## barite-type potassium chlorate(VII)
r2SCAN+D3 results
ε_s: 5.5
experiment: static permittivity = 5.9 (298 K, at 2 MHz)

## orthorhombic BaBr2 [Pnma]
DFT-PBE results
c: 10.053 Å
experiment: a = 8.276, b = 4.956, c = 9.919 Å (diffraction, on the paper's own axes)

## gamma-cuprous chloride
DFT-r2SCAN results
C33: 64.0 GPa
C44: 13.4 GPa
C66: 13.4 GPa
experiment: C44 = 15.35 GPa (sphalerite)

## SrTa2O6 [Pnma]
vdW-DF-cx results
cell volume per atom: 13.1 Å3/atom
experiment: volume = 13.12 Å³/atom (diffraction)